Q: What does GGA-PBE give for B20 manganese monogermanide?
A: The DOS near E_F (about ±0.2 eV) is 0.476 states/eV per atom, the near-E_F spin polarization is -19.67 % and the maximum local spin moment is 2.108 Bohr magnetons.
When it is measured, the ordered moment is 1.83 μB (B20 cubic, for Mn, 10 K, neutron powder diffraction).

Q: What does WC give for the (0001) facet of trigonal NiPt2 (P-3m1) (slab thickness = 19.4 Å)?
A: The DOS near E_F (about ±0.2 eV) is 1.497 states/eV per atom, the near-E_F spin polarization is -53.91 % and the maximum local spin moment is 0.918 Bohr magnetons.

Task: estimate the r2SCAN+rVV10 result for Nb substituting for W in hexagonal WSi2 (P6222) (1 in 9).
Answer: substitution energy E_sub -0.98 eV

Task: estimate the HSE result for a neutral Sc antisite on the Bi site (Sc_{Bi}) (site 2 of 2) in rhombohedral AlBi2ScO6 (R3) (cell size N_atoms = 30).
Answer: calculated maximum bandgap in the neighbourhood of the Fermi energy 4.209 eV and calculated gap between the highest occupied and lowest unoccupied levels 4.209 eV

Task: estimate the DFT-LDA result for a (010) film of PdNiGeSi (about 12 Å thick (on the ordered crystal's own axes)).
Answer: calculated band gap 0.00 eV

Task: estimate the DFT-LDA result for the (11-20) surface of PbCdTe2 (R-3m) (4.4 Å film).
Answer: surface energy σ 0.28 J m⁻²

Q: What does SCAN give for the (110) facet of niobium metal (Nb) (slab thickness = 11.5 Å) (remark: doubtful: it includes the strain energy of another functional's geometry)?
A: The surface energy σ is 2.18 J m⁻².
In experiments on Nb (Im-3m), the mean surface energy is 2.1 J/m² (high temperature, near melting point).

Q: What does GGA-PBE give for a substitutional As impurity at the Se site (As_{Se}) in rhombohedral ordered CdS0.5Se0.5 (R3m) (+0.5% (0001) biaxial strain ({111} of the parent cubic lattice), 25% As-doped)?
A: The calculated maximum bandgap in the neighbourhood of the Fermi energy is 0.402 eV and the calculated gap between the highest occupied and lowest unoccupied levels is 0.000 eV.

Q: What does GGA-PBEsol give for Ta3Mo2C5 (Immm)?
A: The DOS near E_F (about ±0.4 eV) is 0.440 states/eV per atom.

Q: What does rSCAN give for a neutral Ge vacancy (site 2 of 2) in SnGe3O8 (Immm) (36-atom cell)?
A: The cell spin magnetic moment is 4 Bohr magnetons and the maximum local spin moment is 0.515 Bohr magnetons.

Q: What does r2SCAN+rVV10 give for a substitutional Zr impurity at the Hf site (Zr_{Hf}) (next to 5 C and 1 N) in monoclinic Hf6C5N (C2/m) (16.7% Zr doping)?
A: The DOS near E_F (about ±0.4 eV) is 0.130 states/eV per atom.

Q: What does GGA-PBE give for a neutral N antisite on the C site (N_{C}) (site 1 of 2) in orthorhombic Nb4C3N (Fmm2) (cell size N_atoms = 24)?
A: The average outward displacement of the defect's nearest neighbors is 0.005 Å and the maximum displacement of a host atom from its unrelaxed position is 0.014 Å.

Task: estimate the HSE result for orthorhombic SnZrS4 (Imma).
Answer: calculated band gap 1.18 eV

Q: What does r2SCAN+rVV10 give for the (110) facet of face-centered cubic cobalt metal (slab thickness = 6.2 Å)?
A: The net magnetization is 1.87 μ_B/atom.

Q: What does GGA-PBEsol give for the (010) facet of orthorhombic ordered Hf0.5Ti0.5Ge (Amm2) (slab thickness = 5.7 Å)?
A: The E_vac − E_F is 4.11 eV.

Q: What does r²SCAN give for Ca3As2O8 (R-3m)?
A: The volume per atom is 12.7 Å³/atom.